Task: estimate the HSE result for a (11-20)-oriented film of Pt2NiAg (thickness ~8 Å, Cu replacing the outermost Ag atoms) (remark: doubtful).
Answer: work function 4.63 eV

Q: What does GGA-PBEsol give for MnPt12In3 (P4/mmm)?
A: The a-axis lattice constant is 3.969 angstrom and the cell length c is 15.80 angstrom.

Q: What does HSE give for Bi substituting for Cd (site 1 of 3) in Cd3ZnTe4 (Pm) (1 in 12)?
A: The computed largest eigenvalue gap in the neighborhood of the Fermi level is 1.543 eV and the computed E_LUMO − E_HOMO is 0.000 eV.

Q: What does rev-vdW-DF2 give for the (1 0 0) face of ScHfCu (P4/nmm) (7.8 Å thick film) (remark: doubtful: it includes the strain energy of another functional's geometry)?
A: The surface energy γ is 1.88 J/m2.

Task: estimate the HSE result for vanadium dioxide (Cmcm).
Answer: net magnetic moment μ 0.33 μ_B/atom

Q: What does HSEsol give for the (1 1 0) face of Mn2Ni4Zn3 (C2/m) (9.9 Å thick film)?
A: The computed Eg is 0.00 eV.

Task: estimate the MS-PBEl result for Hf incorporated on the Sn sublattice (HfSn) in 4H-tin disulfide (1/8 substitution).
Answer: computed largest eigenvalue gap in the neighborhood of the Fermi level 1.055 eV and computed E_LUMO − E_HOMO 1.055 eV
When undoped SnS2 (4-layer polytype, P63mc) is measured, the band gap is 2.22 eV (optical absorption).

Task: estimate the HISS+SOC result for a 2D sheet of W2Mo3S6Se4 (Cm) (1-layer).
Answer: computed minimum vertical band gap 1.881 eV

Q: What does sX-LDA give for the (11-20) face of PbCd2STe2 (P3m1) (7.0 Å thick film)?
A: The computed minimum vertical band gap is 1.990 eV.

Task: estimate the GGA-PBEsol result for the (0 1 0) face of Cs5H4Br (C2/m) (9.1 Å thick film).
Answer: surface energy γ 0.19 J/m2

Task: estimate the rVV10 result for Sb incorporated on the Se sublattice (SbSe) (site 2 of 3) in HfPt2S3Se3 (P3m1) (1/12 substitution) (remark: doubtful).
Answer: M_tot per cell 0.333 μB and maximum site-projected spin moment 0.097 μB

Q: What does r²SCAN give for Ge incorporated on the P sublattice (GeP) in PbBiPO5 (P-1) (1/6 substitution)?
A: The M_tot per cell is 1 μB and the maximum site-projected spin moment is 0.186 μB.

Task: estimate the GGA-PBEsol result for the (0 1 0) face of ZrSb (Cmcm) (5.2 Å thick film).
Answer: electronic DOS in a window of about ±0.2 eV centered on the Fermi energy 0.911 states/eV per atom

Q: What does GGA-PBEsol give for the (010) surface of CuBSSe (Cc) (10.8 Å film)?
A: The ionization potential (IP) is 5.21 eV.

Q: What does GGA-PBEsol give for Fr2TlRhF6 (Fm-3m)?
A: The Poisson's ratio (Hill) is 0.336, the polycrystalline longitudinal sound velocity is 2.853 km s⁻¹, the transverse sound velocity vt of the polycrystalline aggregate is 1.420 km s⁻¹ and the Debye temperature (elastic) is 175.6 K.

Task: estimate the HSE result for the (1 0 0) face of RbICl (P-1) (18.3 Å thick film).
Answer: electron affinity (EA) 3.09 eV